Calculated properties

Task: estimate the r2SCAN+rVV10 result for Zn2MoWS8 (space group P2, #3).
Answer: average volume per atom 20.5 A^3/atom

Task: estimate the r2SCAN result for CaSc2ZrO6 (space group R3, #146) (at 5 GPa).
Answer: average volume per atom 12.1 A^3/atom

Q: What does r2SCAN give for Pb4Se2STe (space group Cm, #8)?
A: The average volume per atom is 30.0 A^3/atom.

Q: What does PBEsol give for MgAg2Cu (space group I4/mmm, #139) (+1.2% biaxial strain in the (110) plane)?
A: The average volume per atom is 15.8 A^3/atom.

Q: What does PBEsol give for Cr4Al (space group C2/m, #12) (remark: doubtful: it relaxed to a cell whose proportions differ from the given one's by over 8%)?
A: The average volume per atom is 11.7 A^3/atom.

Task: estimate the PBE0 result for VInF3 (space group Pm-3m, #221).
Answer: average volume per atom 14.9 A^3/atom

Task: estimate the HSE06 result for MoPd2Ir (space group Cmcm, #63).
Answer: average volume per atom 14.5 A^3/atom

Q: What does PET-OMat-S (machine-learned potential) give for NiPdZn10 (space group C2/m, #12)?
A: The average volume per atom is 14.1 A^3/atom.

Task: estimate the PBEsol result for B3N2As (space group I-4m2, #119).
Answer: average volume per atom 8.1 A^3/atom

Q: What does r2SCAN give for LiFeCl4 (space group I-4, #82)?
A: The average volume per atom is 26.8 A^3/atom.

Task: estimate the LDA result for Co2Si (space group Fm-3m, #225) (-1% biaxial strain in the (001) plane).
Answer: average volume per atom 11.4 A^3/atom
As measured, unstrained Co2Si (Pnma) has a volume of 10.89 Å³/atom (diffraction).

Task: estimate the vdW-DF-cx result for NiB (space group Cmcm, #63).
Answer: average volume per atom 8.0 A^3/atom
Experimentally, it has a volume of 8.02 Å³/atom (diffraction).

Task: estimate the PBEsol result for MgLa2HfO6 (space group R-3, #148).
Answer: average volume per atom 12.8 A^3/atom

Q: What does r2SCAN+D3(BJ) give for alpha-As (-3% uniaxial strain along [11-20]) (remark: doubtful)?
A: The average volume per atom is 21.8 A^3/atom.
As measured, unstrained As (R-3m) has a volume of 21.52 Å³/atom (299 K, diffraction).

Task: estimate the HSE06 result for Rb3K2AgSb2 (space group R-3m, #166).
Answer: average volume per atom 40.0 A^3/atom

Q: What does rSCAN give for MgHfPd2 (space group Fm-3m, #225)?
A: The average volume per atom is 16.9 A^3/atom.